We ran HSE on anhydrite (CaSO4) and found that its theoretical direct gap Eg^dir is 8.60 eV. We ran HSE on GaSb and found that its theoretical direct gap Eg^dir is 0.86 eV and its theoretical Eg (with SOC) is 0.62 eV. In experiments on it, the band gap is 0.68 eV (300 K) and the band gap is 0.68 eV (zinc-blende, direct). We ran HSE on Sr3(BO3)As [P63/mmc] and found that its theoretical direct gap Eg^dir is 2.96 eV. When pyrochlore Y2Ge2O7 [Fd-3m] is calculated with HSE, the theoretical direct gap Eg^dir is 5.31 eV and the theoretical Eg (with SOC) is 5.19 eV. When PrHfSbO6 [P312] is calculated with HSE (remark: 4f levels left out), the theoretical direct gap Eg^dir is 5.33 eV and the theoretical Eg (with SOC) is 5.17 eV. We ran HSE on AgCdAlTe3 [Cc] and found that its theoretical direct gap Eg^dir is 1.62 eV and its theoretical Eg (with SOC) is 1.45 eV. When Ti6Al2O [Fm-3m] is calculated with HSE, the theoretical direct gap Eg^dir is 0.32 eV. When SrIn2Te2Se2 [Cccm] is calculated with HSE, the theoretical direct gap Eg^dir is 2.57 eV and the theoretical Eg (with SOC) is 2.06 eV. We ran HSE on Mg3Nb2O8 [C2/m] and found that its theoretical direct gap Eg^dir is 6.07 eV and its theoretical Eg (with SOC) is 5.91 eV. When Ba(N3)2 [P21/m] is calculated with HSE, the theoretical direct gap Eg^dir is 5.09 eV and the theoretical Eg (with SOC) is 5.09 eV. When Ba5Nb2O10 [Cmc21] is calculated with HSE, the theoretical direct gap Eg^dir is 4.41 eV, the theoretical Eg (with SOC) is 4.35 eV, the density ρ is 5.86 g/cc and the ΔE vs. competing phases is 24 meV per atom. When Magnéli phase V5O9 [P-1] is calculated with r2SCANh, the theoretical direct gap Eg^dir is 0.96 eV, the density ρ is 4.70 g/cc and the ΔE vs. competing phases is -3 meV per atom. Experimentally, V5O9 (P-1) has a band gap of 0.2 eV. We ran HSE on monoclinic ZnAs2 and found that its theoretical direct gap Eg^dir is 0.92 eV. Experiment gives it a band gap of 1.05 eV (monoclinic, exciton optical spectroscopy). We ran HSE on α-Mg3Bi2 [P-3m1] and found that its theoretical direct gap Eg^dir is 0.32 eV and its theoretical Eg (with SOC) is 0.00 eV. Experiment gives Mg3Bi2 (amorphous) a band gap of 0.15 eV (film). We ran HSE on LaSi3N5 [P212121] and found that its theoretical direct gap Eg^dir is 4.80 eV. Measurements on it find an optical gap of 4.5 eV (as the onset of absorption, at an unstated temperature, by diffuse reflectance). When AlNbO4 [Cm] is calculated with HSE, the theoretical direct gap Eg^dir is 2.91 eV, the theoretical Eg (with SOC) is 2.82 eV, the density ρ is 4.27 g/cc and the ΔE vs. competing phases is 150 meV per atom. When Ag2SnTeS2 [Cmc21] is calculated with HSE06+D3, the theoretical direct gap Eg^dir is 1.23 eV, the theoretical Eg (with SOC) is 1.17 eV, the density ρ is 5.59 g/cc and the ΔE vs. competing phases is 104 meV per atom. We ran r2SCAN+rVV10 on AuSbTe [C2/c] and found that its theoretical direct gap Eg^dir is 0.52 eV. When MoMn2P12 [C2/c] is calculated with HSE, the theoretical direct gap Eg^dir is 1.15 eV and the theoretical Eg (with SOC) is 0.75 eV. We ran HSE on BiSc3S6 [C2/c] and found that its theoretical direct gap Eg^dir is 2.71 eV. We ran GGA-PBEsol on CaCrF4 [I4/mcm] and found that its theoretical direct gap Eg^dir is 1.90 eV. When Ra2ZrS4 [Pnma] is calculated with HSE, the theoretical direct gap Eg^dir is 3.46 eV and the theoretical Eg (with SOC) is 3.46 eV. We ran HSE on Ba5Bi5O13 [C2] and found that its theoretical direct gap Eg^dir is 0.71 eV and its theoretical Eg (with SOC) is 0.62 eV. We ran HSE06+D3 on KSnAs [P63mc] and found that its theoretical direct gap Eg^dir is 1.17 eV, its theoretical Eg (with SOC) is 1.12 eV, its density ρ is 4.35 g/cc and its ΔE vs. competing phases is -30 meV per atom. When it is measured, the optical gap is 0.65 eV (from a Tauc plot for an indirect gap, at an unstated temperature, by diffuse reflectance). We ran r2SCAN+U on La4NiMnTi2O12 [P-1] and found that its theoretical direct gap Eg^dir is 2.12 eV and its theoretical Eg (with SOC) is 2.10 eV. We ran r2SCAN+rVV10 on Cu2TiSe3 [C2/m] and found that its theoretical direct gap Eg^dir is 0.43 eV. We ran HSE on HoAuSeS [P3m1] (remark: 4f levels left out) and found that its theoretical direct gap Eg^dir is 1.70 eV. When Ca2FeMoO6 [P21/c] is calculated with r2SCAN+U, the theoretical direct gap Eg^dir is 0.69 eV. When MnSb2Se4 [C2/m] is calculated with HSE, the theoretical direct gap Eg^dir is 1.60 eV. When Ca2BiO2(AsO4) [Cmc21] is calculated with r2SCAN0, the theoretical direct gap Eg^dir is 5.60 eV, the density ρ is 5.25 g/cc and the ΔE vs. competing phases is -23 meV per atom. We ran HSE on Ca4Ti3O10 [Pbca] and found that its theoretical direct gap Eg^dir is 4.10 eV, its density ρ is 3.90 g/cc and its ΔE vs. competing phases is 17 meV per atom. When iseite (Mn2Mo3O8) is calculated with HSE, the theoretical direct gap Eg^dir is 2.46 eV and the theoretical Eg (with SOC) is 2.41 eV.